Simulation summary

tetragonal ZrHf3O8 [P-4m2], (001)-plane biaxial strain: -2.4% by LDA -> atomic volume 10.2 Å^3/atom
orthorhombic MoTiP [Pmn21], (001)-plane biaxial strain: +1.2% by PBEsol -> atomic volume 14.2 Å^3/atom
double perovskite AgK2SbCl6, at a pressure of 4 GPa by PET-OMat-S (machine-learned potential) -> atomic volume 27.3 Å^3/atom
cubic perovskite lead zirconate by PBEsol -> atomic volume 14.1 Å^3/atom; vs experiment: PbZrO3 (Pbam): volume 14.27 Å³/atom (100 K, diffraction)